Relaxed structures from a DFT study of Pt on Zn's site in ZnTe (F-43m)

They can include metastable forms and reference structures, such as a clean host or a free molecule. Learned potentials proposed many of the starting structures, and made any amorphous part.

A periodic cell (PtTe27Zn26, charge +3, net moment 1 μB), relaxed in DD-RSH-CAM:
54
Lattice="9.1221 0 -9.1221 0 9.1221 -9.1221 9.1221 9.1221 0" pbc="T T T"
Te 10.589 10.502 -16.74
Te 13.674 13.666 -16.727
Te 16.709 16.797 -16.692
Te 13.676 10.678 -13.689
Te 10.65 13.664 -13.688
Te 16.701 13.664 -13.693
Te 13.674 16.664 -13.691
Te 10.643 7.596 -13.636
Te 7.601 10.633 -13.63
Zn 6.097 6.08 -12.141
Zn 9.118 9.115 -12.118
Zn 12.137 12.152 -12.144
Te 16.755 10.496 -10.65
Te 13.676 13.664 -10.651
Te 10.628 16.796 -10.702
Te 10.619 4.531 -10.631
Te 7.594 7.582 -10.638
Te 13.659 7.596 -10.649
Te 4.576 10.626 -10.636
Te 10.632 10.638 -10.636
Te 7.613 13.702 -10.629
Zn 6.068 3.029 -9.081
Zn 3.044 6.102 -9.09
Zn 9.113 6.089 -9.129
Zn 6.099 9.113 -9.125
Zn 12.126 9.11 -9.137
Zn 9.11 12.153 -9.133
Pt 9.109 18.162 -9.135
Te 7.609 4.529 -7.625
Te 4.564 7.6 -7.612
Te 10.632 7.58 -7.622
Te 7.593 10.637 -7.624
Te 13.646 10.623 -7.625
Te 10.608 13.699 -7.636
Zn 3.032 3.085 -6.116
Zn 6.056 6.047 -6.103
Zn 12.132 6.078 -6.117
Zn 9.105 9.111 -6.143
Zn 6.09 12.152 -6.116
Zn 6.005 0.115 -6
Zn 9.055 3.047 -6.046
Zn 0.062 6.087 -6.037
Zn 3.087 9.062 -6.016
Te 4.549 4.538 -4.571
Te 7.582 7.591 -4.625
Te 10.624 10.629 -4.632
Zn 3.103 0.114 -3.135
Zn 0.063 3.048 -3.088
Zn 9.05 6.081 -3.103
Zn 6.015 9.053 -3.124
Zn 6.071 3.086 -3.021
Zn 3.048 6.048 -3.034
Zn 3.042 3.033 -0.043
Zn 6.059 6.099 -0.041

A periodic cell (PtTe27Zn26, charge +2), relaxed in DD-RSH-CAM:
54
Lattice="9.1221 0 -9.1221 0 9.1221 -9.1221 9.1221 9.1221 0" pbc="T T T"
Te 16.793 16.894 -16.792
Te 13.707 13.714 -16.725
Te 10.767 10.434 -16.59
Zn 9.168 6.152 -15.205
Zn 9.141 12.137 -15.17
Te 13.686 10.722 -13.679
Te 10.646 13.716 -13.656
Te 16.727 13.712 -13.701
Te 13.684 16.716 -13.681
Te 10.661 7.571 -13.611
Te 7.622 10.643 -13.637
Zn 6.096 6.094 -12.146
Zn 9.132 9.115 -12.121
Zn 12.136 12.186 -12.128
Te 16.594 10.413 -10.78
Te 13.608 7.563 -10.66
Te 10.598 4.452 -10.598
Te 7.614 7.58 -10.63
Te 4.604 10.642 -10.621
Te 10.633 10.654 -10.632
Te 7.617 13.725 -10.628
Te 13.667 13.711 -10.633
Te 10.572 16.894 -10.574
Zn 15.211 6.152 -9.163
Pt 9.12 0.25 -9.124
Zn 9.122 6.061 -9.121
Zn 3.034 6.152 -9.072
Zn 6.122 9.115 -9.112
Zn 12.121 9.111 -9.132
Zn 3.066 12.132 -9.105
Zn 15.187 12.123 -9.129
Zn 9.12 12.18 -9.124
Te 7.647 4.451 -7.644
Te 4.631 7.571 -7.584
Te 10.63 7.577 -7.613
Te 13.637 10.637 -7.622
Te 7.61 10.655 -7.611
Te 10.623 13.721 -7.618
Zn 3.023 3.086 -6.099
Zn 6.113 5.972 -6.12
Zn 12.151 6.094 -6.094
Zn 9.111 9.112 -6.122
Zn 6.113 12.186 -6.109
Zn 6.041 0.128 -6.035
Zn 3.196 8.993 -5.925
Te 4.559 4.533 -4.562
Te 7.582 7.563 -4.637
Te 10.622 10.638 -4.608
Zn 5.919 8.975 -3.203
Zn 3.085 0.128 -3.082
Zn 9.112 12.128 -3.064
Zn 6.098 3.088 -3.022
Zn 3.003 5.971 -3.006
Zn 9.083 6.152 -3.037

A periodic cell (PtTe27Zn26, charge +1, net moment 1 μB), relaxed in DD-RSH-CAM:
54
Lattice="9.1221 0 -9.1221 0 9.1221 -9.1221 9.1221 9.1221 0" pbc="T T T"
Zn 12.169 12.162 -18.213
Te 16.82 16.767 -16.818
Te 13.695 13.708 -16.712
Te 10.722 10.559 -16.621
Zn 9.14 12.169 -15.178
Te 7.623 10.63 -13.665
Te 13.681 10.68 -13.674
Te 10.65 13.709 -13.659
Te 16.713 13.705 -13.69
Te 13.678 16.755 -13.675
Te 10.65 7.576 -13.645
Zn 6.08 6.105 -12.15
Zn 6.08 12.161 -12.156
Zn 18.222 12.159 -12.168
Zn 9.133 9.111 -12.137
Zn 12.152 12.172 -12.143
Te 16.645 10.53 -10.727
Te 10.62 4.507 -10.62
Te 7.606 7.591 -10.627
Te 13.648 7.573 -10.65
Te 4.568 10.633 -10.611
Te 10.638 10.642 -10.634
Te 7.599 13.67 -10.637
Te 13.667 13.705 -10.636
Te 10.528 16.771 -10.551
Pt 9.128 0.168 -9.11
Zn 3.022 6.114 -9.079
Zn 9.119 6.066 -9.117
Zn 6.097 9.114 -9.103
Zn 12.142 9.107 -9.131
Zn 9.119 12.161 -9.117
Zn 15.199 12.151 -9.134
Te 7.615 4.508 -7.614
Te 4.584 7.583 -7.586
Te 10.629 7.588 -7.606
Te 7.599 10.645 -7.597
Te 13.668 10.626 -7.623
Te 10.637 13.671 -7.598
Zn 6.109 0.06 -6.102
Zn 3.039 3.039 -6.079
Zn 6.087 6.031 -6.093
Zn 0.032 6.105 -6.08
Zn 12.157 6.106 -6.079
Zn 9.106 9.111 -6.096
Zn 6.088 12.172 -6.085
Zn 3.111 9.071 -5.994
Te 4.558 4.53 -4.558
Te 7.584 7.575 -4.592
Te 10.613 10.631 -4.572
Zn 6 9.06 -3.115
Zn 3.009 0.066 -3.007
Zn 3.024 6.026 -3.022
Zn 9.082 6.102 -3.034
Zn 6.089 6.105 -0.029

A periodic cell (PtTe27Zn26, net moment 2 μB), relaxed in DD-RSH-CAM:
54
Lattice="9.1221 0 -9.1221 0 9.1221 -9.1221 9.1221 9.1221 0" pbc="T T T"
Zn 12.173 12.138 -18.201
Te 16.792 16.817 -16.795
Te 13.703 13.71 -16.728
Te 10.754 10.574 -16.606
Zn 9.122 6.132 -15.232
Zn 9.162 12.141 -15.188
Te 10.649 7.573 -13.652
Te 7.609 10.638 -13.673
Te 13.686 10.68 -13.68
Te 10.64 13.711 -13.662
Te 16.73 13.708 -13.699
Te 13.684 16.738 -13.682
Zn 6.08 6.09 -12.162
Zn 9.126 9.12 -12.153
Zn 6.086 12.167 -12.155
Zn 12.155 12.184 -12.149
Te 16.618 10.554 -10.752
Te 13.649 7.569 -10.65
Te 10.619 4.489 -10.62
Te 7.608 7.588 -10.635
Te 4.567 10.637 -10.633
Te 10.64 10.644 -10.639
Te 7.602 13.693 -10.642
Te 13.668 13.708 -10.633
Te 10.569 16.816 -10.575
Zn 15.201 12.131 -9.159
Pt 9.128 0.248 -9.117
Zn 3.008 6.131 -9.119
Zn 9.123 6.06 -9.121
Zn 15.234 6.131 -9.123
Zn 6.089 9.119 -9.118
Zn 12.156 9.118 -9.125
Zn 9.121 12.176 -9.122
Te 7.624 4.489 -7.624
Te 4.59 7.573 -7.596
Te 10.636 7.587 -7.607
Te 7.603 10.643 -7.604
Te 13.674 10.636 -7.61
Te 10.638 13.693 -7.603
Zn 6.098 0.021 -6.095
Zn 6.105 6.021 -6.11
Zn 12.167 6.09 -6.078
Zn 9.118 9.118 -6.089
Zn 6.093 12.184 -6.089
Zn 12.157 12.168 -6.087
Zn 3.123 9.057 -5.997
Te 4.56 4.544 -4.561
Te 7.593 7.569 -4.596
Te 10.634 10.636 -4.571
Zn 5.999 9.049 -3.122
Zn 3.025 0.021 -3.025
Zn 3.012 6.021 -3.015
Zn 9.122 6.13 -3.013
Zn 9.085 12.133 -3.047

A periodic cell (PtTe27Zn26, charge -1, net moment 1 μB), relaxed in DD-RSH-CAM with forces of up to 0.18 eV/Å left:
54
Lattice="9.1221 0 -9.1221 0 9.1221 -9.1221 9.1221 9.1221 0" pbc="T T T"
Zn 12.128 12.15 -18.198
Te 16.813 16.703 -16.814
Te 10.643 10.634 -16.699
Te 13.677 13.688 -16.73
Zn 15.27 18.187 -15.277
Zn 12.134 9.143 -15.214
Zn 9.149 12.159 -15.22
Zn 15.18 12.162 -15.197
Zn 12.167 15.211 -15.194
Te 10.637 7.575 -13.694
Te 7.595 10.622 -13.712
Te 13.669 10.621 -13.687
Te 10.633 13.69 -13.681
Te 16.708 13.69 -13.695
Te 13.669 16.763 -13.685
Zn 12.151 6.072 -12.154
Zn 9.116 9.112 -12.184
Zn 15.205 9.138 -12.159
Zn 6.056 12.115 -12.171
Zn 12.162 12.164 -12.175
Zn 18.191 12.16 -12.154
Zn 15.178 15.215 -12.177
Zn 9.12 15.199 -12.141
Zn 12.072 18.19 -12.094
Te 10.64 10.621 -10.651
Te 16.694 10.634 -10.68
Te 7.575 13.64 -10.66
Te 10.63 4.536 -10.643
Te 7.587 7.597 -10.644
Te 13.691 7.576 -10.648
Te 4.513 10.619 -10.638
Te 13.66 13.695 -10.645
Te 10.525 16.707 -10.559
Zn 15.211 12.154 -9.176
Pt 9.105 0.092 -9.125
Zn 9.111 6.068 -9.126
Zn 6.046 9.112 -9.118
Zn 12.176 9.11 -9.129
Zn 9.112 12.152 -9.125
Zn 6.107 15.203 -9.109
Zn 12.111 15.208 -9.137
Te 7.588 4.537 -7.61
Te 4.528 7.579 -7.602
Te 10.632 7.593 -7.606
Te 7.583 10.624 -7.6
Te 13.708 10.619 -7.614
Te 10.645 13.638 -7.589
Zn 6.071 6.073 -6.095
Zn 9.105 9.11 -6.067
Zn 12.167 12.114 -6.076
Zn 9.104 15.199 -6.109
Te 4.55 4.537 -4.564
Te 7.583 7.574 -4.556
Te 10.621 10.622 -4.54

A periodic cell (PtTe27Zn26, charge -2), relaxed in DD-RSH-CAM:
54
Lattice="9.1221 0 -9.1221 0 9.1221 -9.1221 9.1221 9.1221 0" pbc="T T T"
Zn 12.117 12.118 -18.172
Zn 15.231 15.232 -18.173
Te 10.609 10.603 -16.736
Te 13.671 13.669 -16.726
Te 16.743 16.742 -16.743
Zn 12.123 9.178 -15.229
Zn 9.175 12.121 -15.229
Zn 15.181 12.172 -15.179
Zn 12.164 15.184 -15.191
Zn 18.176 15.233 -15.23
Zn 15.227 18.181 -15.226
Te 10.634 7.587 -13.695
Te 7.584 10.636 -13.691
Te 13.677 10.618 -13.678
Te 10.628 13.671 -13.681
Te 16.725 13.67 -13.671
Te 13.674 16.709 -13.674
Zn 9.117 9.122 -12.178
Zn 12.174 12.17 -12.174
Zn 15.195 15.188 -12.161
Zn 12.143 6.092 -12.141
Zn 15.23 9.177 -12.121
Zn 18.175 12.117 -12.117
Zn 6.081 12.157 -12.143
Zn 9.182 15.233 -12.121
Zn 12.12 18.174 -12.118
Te 10.637 4.528 -10.639
Te 7.597 7.593 -10.632
Te 13.695 7.588 -10.633
Te 4.534 10.633 -10.642
Te 10.639 10.636 -10.638
Te 16.739 10.6 -10.609
Te 7.593 13.694 -10.638
Te 13.681 13.673 -10.631
Te 10.596 16.747 -10.6
Zn 15.231 12.122 -9.176
Zn 12.121 15.235 -9.182
Pt 9.111 0.025 -9.102
Zn 9.116 6.05 -9.114
Zn 6.051 9.122 -9.112
Zn 12.18 9.121 -9.114
Zn 9.117 12.184 -9.113
Te 7.59 4.529 -7.592
Te 4.534 7.587 -7.597
Te 10.634 7.592 -7.596
Te 7.594 10.635 -7.592
Te 13.692 10.637 -7.586
Te 10.64 13.694 -7.592
Zn 6.088 6.093 -6.085
Zn 12.148 12.158 -6.078
Zn 9.116 9.121 -6.048
Te 4.554 4.559 -4.552
Te 7.597 7.587 -4.533
Te 10.644 10.635 -4.534

A periodic cell (PtTe27Zn26, charge +4), relaxed in DD-RSH-CAM:
54
Lattice="9.1221 0 -9.1221 0 9.1221 -9.1221 9.1221 9.1221 0" pbc="T T T"
Te 13.68 13.662 -16.764
Te 10.473 10.546 -16.616
Te 16.861 16.817 -16.643
Zn 12.172 9.08 -15.118
Te 13.683 10.665 -13.688
Te 10.679 13.642 -13.697
Te 16.688 13.655 -13.696
Te 13.682 16.661 -13.698
Te 10.648 7.587 -13.585
Te 7.559 10.643 -13.583
Zn 6.084 6.071 -12.146
Zn 9.097 9.13 -12.103
Zn 12.152 12.156 -12.126
Te 10.496 16.751 -10.798
Te 16.858 10.514 -10.72
Te 10.624 4.546 -10.626
Te 7.568 7.572 -10.629
Te 13.729 7.609 -10.635
Te 4.506 10.611 -10.619
Te 10.64 10.618 -10.628
Te 7.603 13.675 -10.638
Te 13.68 13.655 -10.624
Zn 6.129 3 -9.109
Zn 12.09 3.004 -9.128
Zn 9.108 6.104 -9.127
Zn 6.067 9.129 -9.132
Zn 12.155 9.123 -9.126
Zn 9.111 12.16 -9.131
Zn 12.11 15.235 -9.13
Pt 9.17 18.196 -9.146
Te 7.593 4.549 -7.625
Te 4.488 7.617 -7.633
Te 10.653 7.569 -7.631
Te 7.585 10.623 -7.634
Te 13.703 10.61 -7.636
Te 10.62 13.678 -7.631
Zn 9.124 9.132 -6.152
Zn 3.083 3.076 -6.145
Zn 6.005 6.075 -6.142
Zn 12.148 6.073 -6.118
Zn 6.077 12.165 -6.126
Zn 6.04 0.087 -5.999
Zn 8.977 3.101 -5.97
Zn 0.116 6.037 -5.983
Te 7.576 7.581 -4.681
Te 10.658 10.639 -4.667
Te 4.547 4.554 -4.57
Zn 8.986 6.007 -3.186
Zn 3.072 0.077 -3.144
Zn 0.115 3.084 -3.143
Zn 6.057 9.072 -3.13
Zn 6.004 3.078 -2.982
Zn 3.083 6.068 -2.99
Zn 6.123 6.123 -0.008

A periodic cell (PtTe27Zn26), relaxed in DD-RSH-CAM:
54
Lattice="9.1221 0 -9.1221 0 9.1221 -9.1221 9.1221 9.1221 0" pbc="T T T"
Te 16.905 16.64 -16.829
Te 10.615 10.645 -16.685
Te 13.688 13.711 -16.729
Zn 15.309 18.231 -15.301
Zn 12.134 9.148 -15.207
Zn 15.181 12.162 -15.212
Te 10.659 7.581 -13.678
Te 7.624 10.622 -13.707
Te 13.668 10.64 -13.696
Te 10.659 13.709 -13.679
Te 16.68 13.715 -13.709
Te 13.671 16.799 -13.692
Zn 9.092 3.102 -12.19
Zn 6.056 6.123 -12.175
Zn 9.132 9.107 -12.171
Zn 15.204 9.149 -12.185
Zn 6.043 12.092 -12.183
Zn 12.162 12.162 -12.173
Te 13.704 7.589 -10.658
Te 10.651 10.624 -10.655
Te 16.72 10.656 -10.716
Te 7.572 13.596 -10.665
Te 13.655 13.713 -10.659
Te 10.634 4.561 -10.646
Te 7.592 7.606 -10.644
Te 4.508 10.614 -10.619
Te 10.441 16.641 -10.554
Zn 15.218 12.189 -9.171
Zn 6.115 15.189 -9.159
Pt 9.1 0.056 -9.142
Zn 12.127 3.059 -9.088
Zn 9.117 6.089 -9.127
Zn 6.055 9.106 -9.114
Zn 12.178 9.108 -9.14
Zn 9.117 12.126 -9.126
Zn 12.111 15.192 -9.097
Te 7.593 4.561 -7.615
Te 4.523 7.588 -7.601
Te 10.637 7.608 -7.612
Te 7.578 10.624 -7.601
Te 13.722 10.618 -7.638
Te 10.658 13.596 -7.59
Zn 9.134 3.087 -6.077
Zn 0.063 6.032 -6.067
Zn 6.054 6.07 -6.099
Zn 12.171 6.117 -6.083
Zn 9.102 9.11 -6.082
Zn 12.192 12.097 -6.068
Te 4.557 4.526 -4.565
Te 7.568 7.583 -4.581
Te 10.605 10.627 -4.549
Zn 9.042 6.028 -3.071
Zn 3.055 6.071 -3.035
Zn 12.04 9.11 -2.955

A periodic cell (PtTe27Zn26), relaxed in DD-RSH-CAM:
54
Lattice="9.1221 0 -9.1221 0 9.1221 -9.1221 9.1221 9.1221 0" pbc="T T T"
Zn 12.147 12.125 -18.191
Zn 15.259 15.256 -18.238
Te 16.813 16.826 -16.796
Te 13.695 13.711 -16.744
Te 10.743 10.553 -16.59
Zn 6.109 9.12 -15.22
Zn 9.141 12.139 -15.186
Zn 15.21 12.194 -15.225
Te 7.599 10.631 -13.668
Te 13.678 10.692 -13.687
Te 10.627 13.712 -13.67
Te 16.728 13.708 -13.706
Te 13.676 16.734 -13.692
Te 10.656 7.556 -13.635
Zn 9.123 9.112 -12.156
Zn 12.144 12.193 -12.151
Zn 15.191 15.208 -12.17
Zn 6.06 12.143 -12.149
Te 16.612 10.531 -10.784
Te 13.662 7.554 -10.658
Te 10.605 4.477 -10.618
Te 7.589 7.592 -10.641
Te 4.528 10.624 -10.642
Te 10.646 10.632 -10.646
Te 7.592 13.678 -10.646
Te 13.663 13.705 -10.633
Te 10.535 16.82 -10.592
Zn 15.211 12.112 -9.183
Pt 9.124 0.289 -9.129
Zn 9.112 6.068 -9.13
Zn 6.053 9.112 -9.125
Zn 12.17 9.108 -9.137
Zn 9.11 12.151 -9.133
Zn 12.092 15.251 -9.143
Te 7.618 4.478 -7.643
Te 4.556 7.559 -7.606
Te 10.634 7.59 -7.621
Te 7.576 10.632 -7.617
Te 13.69 10.621 -7.619
Te 10.625 13.677 -7.621
Zn 6.072 5.995 -6.141
Zn 0.019 6.126 -6.114
Zn 12.159 6.088 -6.089
Zn 9.099 9.11 -6.106
Zn 12.159 12.142 -6.113
Zn 3.123 9.045 -5.979
Te 4.548 4.518 -4.572
Te 7.565 7.55 -4.631
Te 10.623 10.625 -4.595
Zn 5.984 9.036 -3.156
Zn 9.088 12.127 -3.063
Zn 3.023 5.994 -3.003
Zn 9.085 6.124 -3.026
Zn 12.119 9.117 -3.042

A periodic cell (PtTe27Zn26, charge +1, net moment 3 μB), relaxed in DD-RSH-CAM:
54
Lattice="9.1221 0 -9.1221 0 9.1221 -9.1221 9.1221 9.1221 0" pbc="T T T"
Te 10.6 10.609 -16.768
Te 13.673 13.669 -16.717
Te 16.709 16.718 -16.709
Te 10.642 7.609 -13.677
Te 7.606 10.642 -13.668
Te 13.682 10.648 -13.684
Te 10.649 13.67 -13.692
Te 16.716 13.671 -13.675
Te 13.682 16.707 -13.683
Zn 12.158 12.158 -12.159
Zn 6.094 6.09 -12.149
Zn 9.125 9.126 -12.148
Te 10.658 16.719 -10.654
Te 10.643 4.576 -10.642
Te 7.603 7.603 -10.64
Te 13.679 7.609 -10.641
Te 4.576 10.642 -10.637
Te 10.642 10.642 -10.641
Te 16.758 10.619 -10.605
Te 7.609 13.682 -10.635
Te 13.69 13.671 -10.649
Zn 6.078 3.056 -9.08
Zn 3.066 6.07 -9.087
Zn 9.123 6.098 -9.12
Zn 6.095 9.126 -9.118
Zn 12.151 9.126 -9.123
Zn 9.123 12.157 -9.121
Pt 9.115 18.176 -9.127
Te 7.603 4.576 -7.599
Te 4.567 7.609 -7.6
Te 10.641 7.603 -7.603
Te 7.603 10.642 -7.602
Te 13.669 10.64 -7.605
Te 10.635 13.68 -7.607
Zn 6.059 0.054 -6.055
Zn 3.042 3.059 -6.079
Zn 9.089 3.051 -6.079
Zn 0.032 6.071 -6.056
Zn 6.076 6.092 -6.07
Zn 12.151 6.087 -6.092
Zn 3.043 9.116 -6.078
Zn 9.12 9.126 -6.092
Zn 6.085 12.158 -6.085
Te 4.561 4.561 -4.56
Te 7.604 7.609 -4.563
Te 10.638 10.641 -4.574
Zn 3.066 0.054 -3.062
Zn 9.096 6.07 -3.062
Zn 0.038 3.055 -3.043
Zn 6.083 3.061 -3.039
Zn 3.05 6.092 -3.046
Zn 6.077 9.116 -3.044
Zn 3.043 3.051 -0.035
Zn 6.058 6.069 -0.028

A periodic cell (PtTe27Zn26, charge -1, atomic moments summing to 0.7 μB), relaxed in r2SCAN+rVV10:
54
Lattice="9.1221 0 -9.1221 0 9.1221 -9.1221 9.1221 9.1221 0" pbc="T T T"
Zn 12.157 12.15 -18.214
Te 16.769 16.646 -16.769
Te 10.682 10.62 -16.718
Te 13.678 13.676 -16.725
Zn 15.25 18.182 -15.251
Zn 12.151 9.144 -15.204
Zn 9.176 12.142 -15.228
Zn 15.19 12.162 -15.201
Zn 12.165 15.195 -15.203
Zn 18.215 15.186 -15.203
Te 10.634 7.579 -13.696
Te 7.608 10.616 -13.718
Te 13.678 10.628 -13.687
Te 10.643 13.684 -13.676
Te 16.706 13.671 -13.682
Te 13.67 16.719 -13.676
Zn 9.122 9.118 -12.176
Zn 12.174 12.168 -12.17
Zn 15.192 15.19 -12.158
Te 10.642 4.521 -10.656
Te 13.696 7.582 -10.657
Te 4.546 10.631 -10.658
Te 16.73 10.612 -10.706
Te 7.584 13.662 -10.671
Te 7.6 7.587 -10.644
Te 10.641 10.633 -10.648
Te 13.67 13.679 -10.634
Te 10.546 16.751 -10.581
Zn 15.245 12.12 -9.191
Zn 12.116 15.234 -9.159
Pt 9.06 0.08 -9.064
Zn 9.123 6.052 -9.137
Zn 6.062 9.118 -9.131
Zn 12.174 9.11 -9.138
Zn 9.116 12.174 -9.134
Zn 6.086 15.196 -9.114
Te 7.611 4.511 -7.623
Te 4.543 7.583 -7.613
Te 10.641 7.578 -7.618
Te 7.592 10.633 -7.615
Te 13.72 10.604 -7.632
Te 10.646 13.666 -7.605
Zn 6.086 6.065 -6.123
Zn 9.114 9.112 -6.095
Zn 12.181 12.143 -6.122
Te 4.556 4.546 -4.587
Te 7.594 7.577 -4.584
Te 10.64 10.63 -4.587
Zn 6.08 3.023 -3.068
Zn 6.094 9.141 -3.055
Zn 9.091 12.146 -3.057
Zn 3.032 6.075 -3.045
Zn 9.135 6.103 -3.033
Zn 12.1 9.103 -3.012
